At the PET-OMat-S (machine-learned potential) level, tetragonal NaLaYAg (P4mm, #99) (remark: without LO-TO splitting) shows a highest optical phonon frequency at Γ of 142 cm-1.
According to MACE-MPA-0 (machine-learned potential), tetragonal YTi2Mn3 (P4/mmm, #123) (remark: without LO-TO splitting) has a highest optical phonon frequency at Γ of 201 cm-1.
At the GGA-PBEsol level, trigonal InAl5As3Sb3 (P3m1, #156) (-1% biaxial strain in the (11-20) plane) (remark: without LO-TO splitting) shows a highest optical phonon frequency at Γ of 372 cm-1.
According to r²SCAN, rhombohedral Hg2Zn4S5Se (R3m, #160) (+2% biaxial strain in the (0001) plane) (remark: without LO-TO splitting) has a highest optical phonon frequency at Γ of 330 cm-1.
At the PET-OMat-S (machine-learned potential) level, tetragonal Zn2SeTe (P4/mmm, #123) (remark: without LO-TO splitting) shows a highest optical phonon frequency at Γ of 151 cm-1.
At the GGA-PBEsol level, V5TaIr2 (P-4m2) (remark: without LO-TO splitting) shows a highest optical phonon frequency at Γ of 356 cm-1.
At the r²SCAN level, α-silicon nitride (P31c, #159) (+4.5% biaxial strain in the (11-20) plane) (remark: without LO-TO splitting) shows a highest optical phonon frequency at Γ of 987 cm-1. In the lab, unstrained Si3N4 (P31c) shows a highest zone-centre phonon of 1034 cm⁻¹ (powder, Raman spectroscopy at room temperature).
According to optB88-vdW, HfSeH2 (R-3m) (remark: without LO-TO splitting) has a highest optical phonon frequency at Γ of 1317 cm-1.
At the PET-OMat-S (machine-learned potential) level, chi-WCo3 (-2% biaxial strain in the (0001) plane) (remark: without LO-TO splitting) shows a highest optical phonon frequency at Γ of 324 cm-1.
According to r²SCAN, rhombohedral Ga4AlP3As2 (R3m, #160) (-3% biaxial strain in the (10-10) plane) (remark: without LO-TO splitting) has a highest optical phonon frequency at Γ of 450 cm-1.
At the HSE level, tetragonal Ti4Ni4In2BiSb (I-4, #82) (-1% biaxial strain in the (001) plane) (remark: without LO-TO splitting) shows a highest optical phonon frequency at Γ of 275 cm-1.
According to PET-OMAD-S (machine-learned potential), MgSnTe2 (R-3m) (at 1.5 GPa) (remark: without LO-TO splitting) has a highest optical phonon frequency at Γ of 251 cm-1.
According to DFT-LDA, rhombohedral GeSb2Te4 (GST124) (R3m, #160) (+2% biaxial strain in the (0001) plane) (remark: without LO-TO splitting) has a highest optical phonon frequency at Γ of 176 cm-1. Experiment gives GeSb2Te4 (alloy, R-3m) a highest zone-centre phonon of 172.5 cm⁻¹ (film, Raman scattering at 633 nm).
According to HSE, AgZn2 (P-3m1) (remark: without LO-TO splitting) has a highest optical phonon frequency at Γ of 169 cm-1.
According to HSE, tetragonal Ti2VRh (P4/mmm, #123) (remark: without LO-TO splitting) has a highest optical phonon frequency at Γ of 320 cm-1.
At the GGA-PBEsol level, monoclinic Te3SeO8 (C2, #5) (at 4 GPa) (remark: without LO-TO splitting) shows a highest optical phonon frequency at Γ of 764 cm-1.
At the r²SCAN level, AgHg2BSe4 (I-4) (+1.6% biaxial strain in the (001) plane) (remark: without LO-TO splitting) shows a highest optical phonon frequency at Γ of 521 cm-1.
At the PET-OMat-S (machine-learned potential) level, cubic ScNi (Pm-3m, #221) (remark: without LO-TO splitting) shows a highest optical phonon frequency at Γ of 191 cm-1.
According to GGA-PBEsol, rhombohedral MgZn4S5 (R3m, #160) (remark: without LO-TO splitting) has a highest optical phonon frequency at Γ of 396 cm-1.
According to PET-MAD-S 1.6 (machine-learned potential), monoclinic CsBeAs (C2/m, #12) (remark: without LO-TO splitting) has a highest optical phonon frequency at Γ of 627 cm-1.
At the HSE level, tetragonal LaAu2Sn2 (I4/mmm, #139) (on the lattice of LaAu2Ge2) (remark: without LO-TO splitting) shows a highest optical phonon frequency at Γ of 276 cm-1.
According to GGA-PBEsol, rhombohedral TaV2C2 (R-3m, #166) (remark: without LO-TO splitting) has a highest optical phonon frequency at Γ of 651 cm-1.
At the r²SCAN level, rhombohedral FrYSe2 (R-3m, #166) (-0.8% uniaxial strain along [11-20]) (remark: without LO-TO splitting) shows a highest optical phonon frequency at Γ of 204 cm-1.
According to rVV10, monoclinic Hg2Br3I (Cm, #8) (at 2 GPa) (remark: without LO-TO splitting) has a highest optical phonon frequency at Γ of 186 cm-1.